DFT results

BEEF-vdW gives La1 Ni1 Ti2 (P4/mmm) a density of electronic states g(E) within roughly 0.2 eV on either side of the Fermi level of 1.467 states/eV per atom. DFT-HSE06 gives Al4 In1 N5 (Imm2) (remark: doubtful) a hole conductivity effective mass (directional harmonic mean) of 1.048 m_e. DFT-PBEsol gives Ca1 O8 Sn3 Sr1 (Cm) a formation energy from the elements of -2.19 eV per atom. DFT-PBEsol predicts that Pb3 Si2 Sn3 (P3m1) (-0.5% biaxial strain parallel to (0001)) has an atomic volume of 32.6 Å³ per atom. vdW-DF-cx predicts that Cl2 O4 Sr1 (Ccce) (remark: doubtful: it relaxed to a cell whose proportions differ from the given one's by over 8%) has an atomic volume of 15.5 Å³ per atom. As measured, Cl2 O4 Sr1 (Ccce) has a volume of 16.28 Å³/atom (293 K, diffraction). DFT (LDA) predicts that Al1 As1 Ga1 Sb1 (Cc) (remark: doubtful) has a m_e* of 0.16 m_e. DFT-PBEsol gives CaMg5As4 (P-3m1) (-1.5% biaxial strain in the (10-10) plane) an atomic volume of 21.5 Å³ per atom. PBEsol+D3 predicts that Cd3Zn3Se5Te (P3m1) has a theoretical E_gap of 0.60 eV.